Task: estimate the r²SCAN+rVV10 result for hexagonal CaBeSi in #187.
Answer: average volume per atom 19 Å3/atom

Task: estimate the r2SCAN meta-GGA result for trigonal ThOsI in #164.
Answer: average volume per atom 32 Å3/atom

Q: What does r2SCAN meta-GGA give for hexagonal W₂Ir₃Zn in #187?
A: The average volume per atom is 15 Å3/atom.

Q: What does r2SCAN meta-GGA give for rhombohedral NaYTe₂ in #166?
A: The average volume per atom is 32 Å3/atom.

Q: What does r2SCAN meta-GGA give for tetragonal ordered K₀.₄Na₀.₆AuH₃ in #139?
A: The average volume per atom is 13 Å3/atom.

Task: estimate the r2SCAN meta-GGA result for cubic LiTlGe in #216.
Answer: average volume per atom 22 Å3/atom

Q: What does r2SCAN meta-GGA give for hexagonal K₃AuHgC₁₆ in #187?
A: The average volume per atom is 15 Å3/atom.

Q: What does r²SCAN+rVV10 give for trigonal Na₂LiI₅ in #164?
A: The average volume per atom is 36 Å3/atom.

Q: What does r2SCAN meta-GGA give for monoclinic Ba₂Cu₂ThS₅ in #12?
A: The average volume per atom is 24 Å3/atom.
In experiments on Ba2Cu2ThS5 (C2/m), the volume is 23.49 Å³/atom (100 K, diffraction).

Task: estimate the r2SCAN meta-GGA result for orthorhombic BaICl in #62.
Answer: average volume per atom 35 Å3/atom

Task: estimate the r²SCAN+rVV10 result for LiTl2TaTe4 in I-42m.
Answer: average volume per atom 32 Å3/atom

Task: estimate the r2SCAN meta-GGA result for monoclinic NaSbP₂Se₆ in #4.
Answer: average volume per atom 27 Å3/atom